Calculated properties

* BCuS₂ [P2₁], -0.75% uniaxial strain parallel to [001]: DFT-PBEsol calculated band gap 0.8 eV [measured: unstrained BCuS2 (I-42d): band gap 3.61 eV (powder, UV-Vis diffuse reflectance)]
* CoAu2Sn2 [P3m1]: HSEsol calculated band gap 0.0 eV
* F₈HfSn₂ [C2/m], biaxial ε∥ = -1.5%, (001) plane: DFT-HSE06 calculated band gap 5.0 eV
* S₄Zr₅ [I4/m], biaxial ε∥ = +1.5%, (001) plane: DFT (LDA) calculated band gap 0.0 eV
* F₆MoPb [R3̄]: MS-B86bl calculated band gap 0.0 eV
* Mo₅Nb₃ [P4/mmm]: WC calculated band gap 0.0 eV
* W3Ta2MoAl2 [Pm]: rSCAN calculated band gap 0.0 eV
* Cd₃Pd₄ [R3̄], keeping the Pd₄In₃ lattice: DFT-HSE06 calculated band gap 0.0 eV
* Ga₂GeIr₄SiSr₄ [I4mm], +1.2% uniaxial strain parallel to [100]: TM calculated band gap 0.0 eV
* IrZn₃Zr₄ [Pmmm]: DFT-PBEsol calculated band gap 0.0 eV
* Y2Ni4AlSi3 [P-4m2]: DFT-HSE06 calculated band gap 0.0 eV
* B₃La₂V₂ [C2/m]: rMS-RPBEl calculated band gap 0.0 eV